DFT results

formula; symmetry; system; observed; functional; result
face-centered cubic Li; -; -; "Li (Im-3m): Young's modulus = 10.7 GPa (298 K, Hill average of elastic constants measured by nanoindentation); Li (bcc, Im-3m): shear modulus = 4.3 GPa"; DFT (PBEsol); "density of states within about 0.2 eV of the Fermi energy 0.496 states/eV per atom; Fermi velocity averaged over the Fermi surface 7.961 10⁵ m/s; Hill shear modulus 5.67 GPa; Hill Young's modulus EH 14.93 GPa; C11 16.15 GPa; C12 12.43 GPa"
antifluorite Rb2Te; -; -; -; DFT (PBE); electron band mass 0.30 mₑ
ordered Sc0.5Al0.5N; P4/mmm; uniaxial strain ε = -1% along [110]; -; DFT (PBEsol); electron band mass 0.20 mₑ
SrI2; Fm-3m; -; SrI2 (Pbca): volume = 41.45 Å³/atom (diffraction); DFT (PBEsol); volume per atom 41 Å3/atom
rock-salt LiCl; Fm-3m; -3% biaxial strain parallel to (110); unstrained LiCl (Fm-3m): band gap = 9.4 eV; GW (G0W0@PBE); computed lowest direct band-gap energy E_dir 9.014 eV
hcp Ag; P63/mmc; +1% biaxial strain in the (0001) plane; unstrained Ag (P63/mmc): volume = 17.81 Å³/atom (diffraction); r2SCAN meta-GGA; volume per atom 18 Å3/atom
wurtzite ZnTe; -; uniaxial strain ε = +2.4% along [0001]; "unstrained ZnTe (F-43m): thermal conductivity = 18 W/(m K) (300 K); unstrained ZnTe (cubic, F-43m): thermal conductivity = 0.18 W/(cm K) (300 K)"; DFT (PBEsol); "lowest zone-centre optic mode frequency (negative when imaginary) 41.97 cm-1; average lattice thermal conductivity at 300 K 16.53 W/m-K; lattice thermal conductivity κ⊥ (normal to c) at 300 K 16.78 W/m-K; lattice thermal conductivity in the c direction at 300 K 16.03 W/m-K; isotopically pure lattice thermal conductivity κ_pure at 300 K, averaged over x, y and z 17.13 W/m-K"
LiF; Fm-3m; 3 GPa; LiF (Fm-3m) at ambient pressure: thermal conductivity = 11.3 W/(m K) (300 K); DFT (PBEsol); "average lattice thermal conductivity at 300 K 18.75 W/m-K; isotopically pure lattice thermal conductivity κ_pure at 300 K, averaged over x, y and z 18.91 W/m-K"